Compound & Symmetry & Case & Functional & Remark & Result & lab value \\
\hline
NiSi & Pmmn & -1.2% uniaxial strain along [010] & MACE-MPA-0 (machine-learned potential) & doubtful: it relaxed to a cell whose proportions differ from the given one's by over 8% & strain energy 0.499 meV atom⁻¹; uniaxial stress (tension positive) -1.138 GPa & - \\
orthorhombic FeCoB & Ima2 & - & DFT-LDA & - & net spin moment 0.9 μ_B/atom & - \\
cubic TiRuTe & F-43m & in the TiFeTe lattice & DFT (PBEsol) & - & B$_{0}$ 279 GPa & - \\
ZrGeSi4N8 & Pm & -1.2% biaxial strain in the (001) plane & DFT (PBE) & - & V/N 12 Å^3/atom & - \\
beta-SiC & - & uniaxially strained by -1.2% along [001] & DFT-LDA & - & m$_{e}$* 0.30 m0 & unstrained SiC (zincblende, F-43m): electron mass 0.31 m_e \\
orthorhombic Sn$_{2}$CSi$_{5}$ & Cmm2 & uniaxial strain ∥ [100]: -3%, transverse dimensions constant & WC & doubtful & strain energy 8.318 meV atom⁻¹ & - \\
rutile SnO$_{2}$ & P4$_{2}$/mnm & uniaxially strained by -0.8% along [001] & rigid-ion Morse (force field) & - & V/N 12 Å^3/atom & unstrained SnO2 (P42/mnm): volume 11.92 Å³/atom (diffraction) \\
trigonal Al$_{4}$SeS$_{3}$ & P3m1 & - & rSCAN & - & computed smallest direct gap 2.720 eV & - \\